Computed values

## Mn2AlP in P21, no. 4
DFT (PBE) results
mean atomic volume: 11.9 Å^3/atom

## Al2PSb in R3m, no. 160, ε_biax = +1% in the (0001) plane
DFT-LDA results
mean atomic volume: 24.3 Å^3/atom

## Hf2S3Se in Imm2, no. 44
DFT (PBE) results
remark: doubtful: the gap is so narrow that the bands may be inverted
me*: 0.23 m_e

## SnGe5Se2Te4 in Cm
PET-OMat-S (machine-learned potential) results
lowest optical-branch frequency at the BZ center (negative for an imaginary mode): 34.82 cm⁻¹

## Ag2In2SSe3 in C2, no. 5, under uniaxial strain of -0.75% in the [100] direction
DFT-LDA results
mean atomic volume: 25.5 Å^3/atom

## GaTaS2Se2 in P2/m, no. 10
r2SCAN+rVV10 results
density of states N(E) averaged over approximately EF ± 0.2 eV: 0.124 states/eV per atom

## B20 CoSi in P213, -3% biaxial strain in the (001) plane
GFN1-xTB (tight binding) results
mean atomic volume: 11.1 Å^3/atom

## HfNbN2 in P-6m2, no. 187, under uniaxial strain of +1% in the [11-20] direction
DFT (PBEsol) results
mean atomic volume: 11.0 Å^3/atom

## Sn7Ge2Si7 in P3m1, no. 156
r2SCAN meta-GGA results
density of states N(E) averaged over approximately EF ± 0.4 eV: 0.137 states/eV per atom

## MoNb5N6 in P-6m2, no. 187
PET-OMat-S (machine-learned potential) results
lowest optical-branch frequency at the BZ center (negative for an imaginary mode): 87.65 cm⁻¹

## Ni in Fm-3m, no spin
TPSS results
remark: doubtful
density of states N(E) averaged over approximately EF ± 0.4 eV: 2.161 states/eV per atom

## Hg2AuBi in F-43m, no. 216, pressure: 6 GPa
PET-OMat-S (machine-learned potential) results
mean atomic volume: 22.5 Å^3/atom

## GeSi4C5 in R3m, no. 160
WC results
remark: doubtful: it includes the strain energy of another functional's geometry
E_form: -0.12 eV/atom

## BN in P-6m2, no. 187, under biaxial strain of +4.5% in the (0001) plane, other dimensions fixed
GFN1-xTB (tight binding) results
lowest optical-branch frequency at the BZ center (negative for an imaginary mode): 14.80 cm⁻¹

## corundum-type In2O3, ε_biax = +2% in the (0001) plane
PET-OMAD-S (machine-learned potential) results
mean atomic volume: 13.0 Å^3/atom
expt.: unstrained In2O3 (R-3c): volume = 12.61 Å³/atom (diffraction)

## NbRe3S4Te4 in R3m, no. 160
DFT (PBEsol) results
density of states N(E) averaged over approximately EF ± 0.4 eV: 0.386 states/eV per atom

## Pb4S3Te in P1
DFT-LDA results
remark: doubtful: it includes the strain energy of another functional's geometry
energy relative to the ordered C2/m structure: -0.067 meV atom⁻¹

## Ca3Zr3Sn2C2 in P-4m2, no. 115, at the lattice parameters of Sr3Zr3Sn2C2
DFT (PBEsol) results
density of states N(E) averaged over approximately EF ± 0.2 eV: 0.594 states/eV per atom

## TaNbW2 in P2/m, -1% uniaxial strain along [100]
DFT (PBEsol) results
theoretical VBM–CBM gap: 0.00 eV

## TaNbV2N4 in Pmm2, no. 25, under biaxial strain of +3% in the (001) plane, other dimensions fixed
r2SCAN meta-GGA results
theoretical VBM–CBM gap: 0.00 eV

## Cu2MnSn in Cmcm, no. 63
SCAN results
magnetization M: 1.01 μB per atom
expt.: Cu2MnSn (Fm-3m): saturation moment per atom = 1.02 μB (printed as average moment per Mn atom)

## K2NiF4-type K2MnF4
DFT-LDA results
mean atomic volume: 15.1 Å^3/atom

## Mn2FeNi in P4/mmm, no. 123, ε_biax = +0.5% in the (100) plane
DFT (PBEsol) results
remark: doubtful
lattice parameter c: 3.515 Å
crystal density: 9.050 g cm⁻³
average nearest-neighbor distance: 2.420 Å
shortest Mn–neighbor distance in the first coordination shell: 2.420 Å
maximum first-shell Mn–neighbour separation r_max: 2.459 Å
relative change in the (100) interplanar spacing: -0.503 %

## rhombohedral Bi in R-3m
DFT (PBE) results
bulk modulus B: 30 GPa
expt.: bulk modulus = 32.6 GPa